## perovskite RbUO₃
DFT-r2SCAN results
largest single-site spin moment (m_max): 1.086 Bohr magnetons
lab value: ordered moment 0.2 μB (for U, roughly, at a low temperature, by neutron diffraction, on a powder)

## InAl₂AsSb₂ (No. 44)
DFT-HSE06 results
calculated bandgap: 1.47 eV

## CsPSSe2 (Immm), Bi substituting for Se, 1 in 16
DFT-HSE06 results
calculated width of the largest electronic gap close to EF: 0.997 eV
calculated energy gap between occupied and unoccupied states: 0.997 eV
net spin magnetic moment per cell: 1 Bohr magnetons
largest single-site spin moment (m_max): 0.403 Bohr magnetons

## MgGaAlS₃Se (No. 1)
WC results
me*: 0.26 m₀

## Ca₃Al₂Si₂(010) (No. 71), thickness t = 8.9 Å
DFT-r2SCAN results
surface energy: 0.99 J/m^2

## CoTeI (No. 59), nanosheet, 1-layer-thick film
GAM results
WF: 5.07 eV

## RuSn₃Pb₅ (No. 38)
vdW-DF2 results
volume per atom: 32.1 Å³ per atom

## Ca₂TeCl₂ (No. 164)
DFT-HSE06 results
remark: doubtful: it includes the strain energy of another functional's geometry
formation enthalpy: -2.23 eV atom⁻¹

## LiNbFeSn (No. 216), neutral Sn-on-Nb antisite, periodic cell with 32 atoms
DFT-r2SCAN results
remark: doubtful
net spin magnetic moment per cell: 1 Bohr magnetons
largest single-site spin moment (m_max): 1.290 Bohr magnetons

## Ca2VO4, (010) film, about 14 Å thick (on the ordered crystal's own axes), with Sr for the outermost Ca
HSE12s results
electron affinity χ: 0.91 eV

## NbRuCoAg (No. 47)
DFT-PBEsol results
electronic density of states near the Fermi level (within about 0.4 eV): 0.713 states/eV per atom
spin polarisation in the vicinity of the Fermi level: -43.69 %
largest single-site spin moment (m_max): 0.800 Bohr magnetons

## CdSn₃Te₄ (No. 123), Cu-on-Sn substitution (site 1 of 2), substituted fraction x = 1/12
DFT-PBEsol results
substitutional energy: 1.05 eV

## MgMn₂P₂O₈F₂ (No. 2), neutral missing O atom (site 4 of 4), periodic cell with 30 atoms
DD-RSH-CAM results
calculated width of the largest electronic gap close to EF: 2.532 eV
calculated energy gap between occupied and unoccupied states: 2.532 eV
net spin magnetic moment per cell: 0.000 Bohr magnetons
largest single-site spin moment (m_max): 3.892 Bohr magnetons

## MgPdNiO₄ (No. 74), Pt-on-Pd substitution, substituted fraction x = 1/4
r2SCAN+rVV10 results
electronic density of states near the Fermi level (within about 0.4 eV): 0.184 states/eV per atom
spin polarisation in the vicinity of the Fermi level: 32.74 %
net spin magnetic moment per cell: 7.833 Bohr magnetons
largest single-site spin moment (m_max): 1.648 Bohr magnetons

## Pb₂Ti₃O₈(110) (No. 12), thickness t = 16.0 Å
DFT-HSE06 results
calculated minimum direct band gap: 3.699 eV

## Sc₂CoGa, (110)-oriented film, around 9 Å in thickness
DFT-PBEsol results
remark: not the ground state
WF: 3.57 eV

## TiMoSe₄ (No. 12)
rVV10 results
volume per atom: 21.9 Å³ per atom

## Ta2W2Se7Te (Pm), neutral Se interstitial, 24-atom cell
rev-vdW-DF2 results
electronic density of states near the Fermi level (within about 0.4 eV): 0.357 states/eV per atom

## In₃TiSn₂O₆ (No. 12)
DFT-PBEsol results
VRH Poisson's ratio: 0.342
isotropic aggregate VP: 5.017 km/s
shear sound speed (polycrystalline): 2.458 km/s
Debye temperature (elastic): 332.4 K

## NbCuTe₂(001) (No. 11), thickness t = 20.6 Å
DFT-r2SCAN results
surface energy: 0.54 J/m^2

## V₁₂Al₃Ge (No. 47), Ga-on-Al substitution (site 2 of 2), substituted fraction x = 1/6
r2SCAN+D3(BJ)-ATM results
substitutional energy: -0.25 eV

## Ta₂VFe₃ (No. 166), W-on-vanadium substitution, substituted fraction x = 1/4
DFT-PBEsol results
electronic density of states near the Fermi level (within about 0.4 eV): 1.208 states/eV per atom
spin polarisation in the vicinity of the Fermi level: -13.20 %
net spin magnetic moment per cell: 8.364 Bohr magnetons
largest single-site spin moment (m_max): 0.812 Bohr magnetons

## Al₃N₂As (No. 156), neutral missing Al atom (site 6 of 6), relative to the pure elements, supercell of 36 atoms
DFT-r2SCAN results
ΔEf: 2.21 eV

## Mg₂ScPd(110) (No. 216), thickness t = 7.1 Å
v2-sregTM results
calculated bandgap: 0.00 eV

## Mg2Hf2Ti (I4/mmm), neutral H interstitial, 25-atom cell, from the pure elements
PET-OMAD-S (machine-learned potential) results
ΔEf: -0.71 eV

## Sr2AgCu3P4 (C222), Ni substituting for Cu (5-fold site), 1 in 9
DFT-PBEsol results
electronic density of states near the Fermi level (within about 0.4 eV): 0.343 states/eV per atom

## Y₂PdGe(100) (No. 11), thickness t = 10.8 Å
DFT-r2SCAN results
WF: 3.04 eV

## Ba₂AuSb, (110)-oriented film, about 12 Å thick, orientation given in the ordered crystal's axes, with bismuth in place of the outermost antimony
DFT-HSE06 results
calculated minimum direct band gap: 0.886 eV

## SrRu2SiP (I4mm), Co substituting for Ru, 1 in 10
DFT-PBEsol results
electronic density of states near the Fermi level (within about 0.4 eV): 0.418 states/eV per atom

## Ru₃Co₂Cu(010) (No. 38), thickness t = 5.2 Å
DFT-PBEsol results
surface energy: 3.01 J/m^2

## InGa₂AlSe₆(110) (No. 15), thickness t = 8.4 Å
DFT-HSE06 results
ionization potential (IP): 6.38 eV

## BiSbOS₂ (No. 67), As-on-S substitution (4-fold site), substituted fraction x = 1/12
r2SCAN+D3(BJ) results
remark: doubtful
net spin magnetic moment per cell: 0.250 Bohr magnetons
largest single-site spin moment (m_max): 0.047 Bohr magnetons